At the r2SCAN+rVV10 level, cadmium diarsenide (CdAs2) (I4_122) shows a formation energy per atom of -0.1 eV/atom. Measurements on it find a formation enthalpy of -23.4 kJ/mol, or -0.0808 eV per atom (by electromotive force measurements).

According to DFT (r2SCAN), a chemically disordered alloy of Pt0.75Pd0.25Ge (Pnma) has a formation energy per atom of -0.5 eV/atom.

According to DFT (r2SCAN), GdCuO2 (R-3m) has a formation energy per atom of -2.5 eV/atom.

At the DFT (r2SCAN) level, Hf7ZrO16 (P1) shows a formation energy per atom of -3.8 eV/atom.

According to DFT (r2SCAN), a chemically disordered alloy of ZrIr0.75Mn0.25Ge (Pnma) has a formation energy per atom of -0.9 eV/atom.

At the DFT (r2SCAN) level, Cu2HgSnSe2S2 (C2) shows a formation energy per atom of -0.4 eV/atom.

At the DFT (r2SCAN) level, a chemically disordered alloy of Mg2Ge0.943C0.057 (Fm-3m) shows a formation energy per atom of -0.3 eV/atom.

According to r2SCAN+rVV10, a random alloy of Pb0.733Ag0.267Te (Fm-3m) has a formation energy per atom of -0.3 eV/atom.

At the DFT (r2SCAN) level, a chemically disordered alloy of TiCrGeC (P6_3/mmc) shows a formation energy per atom of -0.5 eV/atom.

At the r2SCAN+U level, Ti3V2O9 (C2/c) shows a formation energy per atom of -3.0 eV/atom.

At the r2SCAN+rVV10 level, Zn2TeSe (Cm) shows a formation energy per atom of -0.7 eV/atom.

According to DFT (r2SCAN), a chemically disordered alloy of Sr0.7Ca1.3CuO3 (Immm) has a formation energy per atom of -2.4 eV/atom.

At the DFT (r2SCAN) level, a chemically disordered alloy of Cr0.5Fe1.5B (I4/mcm) (remark: The cell didn't keep the structure that is given, since the atoms of one kind of site moved 0.09 Å together, so its values are those of a distorted form) shows a formation energy per atom of -0.2 eV/atom.

At the r2SCAN+rVV10 level, MgAl2Te4 (R-3m) shows a formation energy per atom of -0.7 eV/atom.

At the DFT (r2SCAN) level, Hf4TaC5 (R-3m) shows a formation energy per atom of -1.0 eV/atom.

According to r2SCAN+rVV10, a random alloy of GaTe0.25Se0.75 (P63/mmc) has a formation energy per atom of -0.6 eV/atom.

According to r2SCAN+rVV10, a chemically disordered alloy of Ga0.244Al0.756Sb (F-43m) has a formation energy per atom of -0.2 eV/atom.

According to DFT (r2SCAN), a chemically disordered alloy of Cu2ZnSi0.625Ge0.375S4 (Pmn2_1) has a formation energy per atom of -0.6 eV/atom.

At the r2SCAN+rVV10 level, Sr4Pt (Cmce) shows a formation energy per atom of -0.4 eV/atom.

According to DFT (r2SCAN), Bi4O7 (P-1) has a formation energy per atom of -1.2 eV/atom.

At the DFT (r2SCAN) level, alpha-cristobalite SiO2 (P41212) shows a formation energy per atom of -3.0 eV/atom. In experiments on SiO2 (P41212), the formation enthalpy is -909 kJ/mol (α-cristobalite, 298 K).

According to DFT (r2SCAN), La2N2Te (C2/c) has a formation energy per atom of -1.5 eV/atom.

At the r2SCAN+rVV10 level, a chemically disordered alloy of Si0.938Cr0.062Se2 (P2_1/c) shows a formation energy per atom of -0.5 eV/atom.

According to DFT (r2SCAN), MgNiGe (Pnma) has a formation energy per atom of -0.4 eV/atom.

According to r2SCAN+rVV10, TlAsO3 (R-3) has a formation energy per atom of -1.3 eV/atom.

At the DFT (r2SCAN) level, ZnPdF6 (R-3) shows a formation energy per atom of -1.9 eV/atom.

At the DFT (r2SCAN) level, a chemically disordered alloy of Cr0.25Ni0.75B (Cmcm) shows a formation energy per atom of -0.3 eV/atom.

At the r2SCAN+rVV10 level, CaS2O6 (R3) shows a formation energy per atom of -1.9 eV/atom.

At the DFT (r2SCAN) level, scheelite-type barium molybdate(VI) shows a formation energy per atom of -2.8 eV/atom. As measured, BaMoO4 (I41/a) has a formation enthalpy of -1550 kJ/mol (scheelite, tetragonal, powder, 298.15 K, solution calorimetry).

At the DFT (r2SCAN) level, a chemically disordered alloy of Gd0.875Y0.125TaO4 (C2/c) shows a formation energy per atom of -3.5 eV/atom.

According to DFT (r2SCAN), 3C-SrIrO3 has a formation energy per atom of -1.8 eV/atom.

According to r2SCAN+rVV10, CuIn3P2Te2 (P-4m2) has a formation energy per atom of -0.3 eV/atom.